[r²SCAN] Sc2ZrO5 (space group Cmcm): lattice thermal conductivity along a at 300 K by the Boltzmann equation in r2SCAN = 13.66 W/(m K), lattice thermal conductivity along b at 300 K by the Boltzmann equation in r2SCAN = 10.30 W/(m K), lattice thermal conductivity along c at 300 K by the Boltzmann equation in r2SCAN = 14.49 W/(m K), free path beyond which half of the heat is carried at 300 K by the Boltzmann equation in r2SCAN = 63.1 nm, mean lattice thermal conductivity with one isotope of each element at 300 K by the Boltzmann equation in r2SCAN = 12.89 W/(m K), share of the heat-carrying phonons' scattering that is by four-phonon collisions at 300 K by the Boltzmann equation in r2SCAN = 6.5 %
[r²SCAN+rVV10] copper magnesium gallium selenide (CuMg2GaSe4) (space group I-42m, No. 121): lattice thermal conductivity along a at 300 K by the Boltzmann equation in r2SCAN = 6.23 W/(m K), lattice thermal conductivity along b at 300 K by the Boltzmann equation in r2SCAN = 6.23 W/(m K), lattice thermal conductivity along c at 300 K by the Boltzmann equation in r2SCAN = 5.58 W/(m K), free path beyond which half of the heat is carried at 300 K by the Boltzmann equation in r2SCAN = 87.7 nm, mean lattice thermal conductivity with one isotope of each element at 300 K by the Boltzmann equation in r2SCAN = 6.13 W/(m K), share of the heat-carrying phonons' scattering that is by four-phonon collisions at 300 K by the Boltzmann equation in r2SCAN = 18.2 %
[r²SCAN] cadmium indium telluride (Cd5In2Te8) (space group I-4m2, No. 119): lattice thermal conductivity along a at 300 K by the Boltzmann equation in r2SCAN = 2.40 W/(m K), lattice thermal conductivity along b at 300 K by the Boltzmann equation in r2SCAN = 2.40 W/(m K), lattice thermal conductivity along c at 300 K by the Boltzmann equation in r2SCAN = 2.89 W/(m K), free path beyond which half of the heat is carried at 300 K by the Boltzmann equation in r2SCAN = 96.2 nm, mean lattice thermal conductivity with one isotope of each element at 300 K by the Boltzmann equation in r2SCAN = 2.58 W/(m K), share of the heat-carrying phonons' scattering that is by four-phonon collisions at 300 K by the Boltzmann equation in r2SCAN = 15.4 %
[r²SCAN] AgMg2GaTe4 (space group I-42m): lattice thermal conductivity along a at 300 K by the Boltzmann equation in r2SCAN = 2.72 W/(m K), lattice thermal conductivity along b at 300 K by the Boltzmann equation in r2SCAN = 2.72 W/(m K), lattice thermal conductivity along c at 300 K by the Boltzmann equation in r2SCAN = 2.70 W/(m K), free path beyond which half of the heat is carried at 300 K by the Boltzmann equation in r2SCAN = 95.3 nm, mean lattice thermal conductivity with one isotope of each element at 300 K by the Boltzmann equation in r2SCAN = 2.75 W/(m K), share of the heat-carrying phonons' scattering that is by four-phonon collisions at 300 K by the Boltzmann equation in r2SCAN = 23.1 %
[r²SCAN] Cu2GeTe2S (space group Cmc21, No. 36) (remark: without scattering by electrons): lattice thermal conductivity along a at 300 K by the Boltzmann equation in r2SCAN = 4.12 W/(m K), lattice thermal conductivity along b at 300 K by the Boltzmann equation in r2SCAN = 3.94 W/(m K), lattice thermal conductivity along c at 300 K by the Boltzmann equation in r2SCAN = 3.55 W/(m K), mean lattice thermal conductivity with one isotope of each element at 300 K by the Boltzmann equation in r2SCAN = 3.92 W/(m K), lattice thermal conductivity in its best direction at 300 K by the Boltzmann equation in r2SCAN = 4.12 W/(m K)
[r²SCAN] CdSb4O9 (space group P2/c, No. 13): lattice thermal conductivity along a at 300 K by the Boltzmann equation in r2SCAN = 2.41 W/(m K), lattice thermal conductivity along b at 300 K by the Boltzmann equation in r2SCAN = 2.30 W/(m K), lattice thermal conductivity along c at 300 K by the Boltzmann equation in r2SCAN = 3.52 W/(m K), free path beyond which half of the heat is carried at 300 K by the Boltzmann equation in r2SCAN = 42.8 nm, mean lattice thermal conductivity with one isotope of each element at 300 K by the Boltzmann equation in r2SCAN = 2.76 W/(m K), share of the heat-carrying phonons' scattering that is by four-phonon collisions at 300 K by the Boltzmann equation in r2SCAN = 7.5 %
[r²SCAN+rVV10] chalcopyrite AGS: lattice thermal conductivity along a at 300 K by the Boltzmann equation in r2SCAN = 0.98 W/(m K), lattice thermal conductivity along b at 300 K by the Boltzmann equation in r2SCAN = 0.98 W/(m K), lattice thermal conductivity along c at 300 K by the Boltzmann equation in r2SCAN = 0.86 W/(m K), free path beyond which half of the heat is carried at 300 K by the Boltzmann equation in r2SCAN = 6.1 nm, mean lattice thermal conductivity with one isotope of each element at 300 K by the Boltzmann equation in r2SCAN = 0.94 W/(m K), share of the heat-carrying phonons' scattering that is by four-phonon collisions at 300 K by the Boltzmann equation in r2SCAN = 33.5 %; vs experimental value: thermal conductivity 1.5 W/(m K) (in the basal plane, 300 K), thermal conductivity 1.4 W/(m K) (along c, 300 K)
[r²SCAN+rVV10] barium cadmium telluride (Ba2CdTe3) (space group Pnma, No. 62): lattice thermal conductivity along a at 300 K by the Boltzmann equation in r2SCAN = 0.94 W/(m K), lattice thermal conductivity along b at 300 K by the Boltzmann equation in r2SCAN = 1.37 W/(m K), lattice thermal conductivity along c at 300 K by the Boltzmann equation in r2SCAN = 0.80 W/(m K), free path beyond which half of the heat is carried at 300 K by the Boltzmann equation in r2SCAN = 18.3 nm, mean lattice thermal conductivity with one isotope of each element at 300 K by the Boltzmann equation in r2SCAN = 1.05 W/(m K), share of the heat-carrying phonons' scattering that is by four-phonon collisions at 300 K by the Boltzmann equation in r2SCAN = 9.0 %
[r²SCAN+rVV10] barium gallium lead nitride (Ba2GaPbN) (space group P21/m, No. 11) (remark: without scattering by electrons; metallic, and in good metals electrons carry most of the heat; the lattice part leaves out scattering by electrons, so may be too high): lattice thermal conductivity along a at 300 K by the Boltzmann equation in r2SCAN = 1.46 W/(m K), lattice thermal conductivity along b at 300 K by the Boltzmann equation in r2SCAN = 2.07 W/(m K), lattice thermal conductivity along c at 300 K by the Boltzmann equation in r2SCAN = 1.11 W/(m K), mean lattice thermal conductivity with one isotope of each element at 300 K by the Boltzmann equation in r2SCAN = 1.58 W/(m K), lattice thermal conductivity in its best direction at 300 K by the Boltzmann equation in r2SCAN = 2.07 W/(m K)
[r²SCAN+rVV10] BaPo (barium polonide) (space group Fm-3m, No. 225): lattice thermal conductivity along a at 300 K by the Boltzmann equation in r2SCAN = 6.48 W/(m K), lattice thermal conductivity along b at 300 K by the Boltzmann equation in r2SCAN = 6.48 W/(m K), lattice thermal conductivity along c at 300 K by the Boltzmann equation in r2SCAN = 6.48 W/(m K), free path beyond which half of the heat is carried at 300 K by the Boltzmann equation in r2SCAN = 32.9 nm, mean lattice thermal conductivity with one isotope of each element at 300 K by the Boltzmann equation in r2SCAN = 6.49 W/(m K), share of the heat-carrying phonons' scattering that is by four-phonon collisions at 300 K by the Boltzmann equation in r2SCAN = 16.6 %
[r²SCAN+rVV10] intermetallic YbMg2Bi2 (space group P-3m1, No. 164) (remark: without scattering by electrons): lattice thermal conductivity along a at 300 K by the Boltzmann equation in r2SCAN = 3.86 W/(m K), lattice thermal conductivity along b at 300 K by the Boltzmann equation in r2SCAN = 3.86 W/(m K), lattice thermal conductivity along c at 300 K by the Boltzmann equation in r2SCAN = 5.22 W/(m K), mean lattice thermal conductivity with one isotope of each element at 300 K by the Boltzmann equation in r2SCAN = 4.36 W/(m K), lattice thermal conductivity in its best direction at 300 K by the Boltzmann equation in r2SCAN = 5.22 W/(m K); vs experimental value: thermal conductivity 2.62 W/(m K) (polycrystal, 295 K, less the electrons' part, measured total less Wiedemann-Franz electronic part), thermal conductivity 2.8 W/(m K) (polycrystal, 95% dense, 295 K, less the electrons' part, laser flash)
[r²SCAN] YBi(PO4)2 (space group I-4m2, No. 119): lattice thermal conductivity along a at 300 K by the Boltzmann equation in r2SCAN = 6.03 W/(m K), lattice thermal conductivity along b at 300 K by the Boltzmann equation in r2SCAN = 6.03 W/(m K), lattice thermal conductivity along c at 300 K by the Boltzmann equation in r2SCAN = 9.29 W/(m K), free path beyond which half of the heat is carried at 300 K by the Boltzmann equation in r2SCAN = 34.4 nm, mean lattice thermal conductivity with one isotope of each element at 300 K by the Boltzmann equation in r2SCAN = 7.12 W/(m K), share of the heat-carrying phonons' scattering that is by four-phonon collisions at 300 K by the Boltzmann equation in r2SCAN = 7.2 %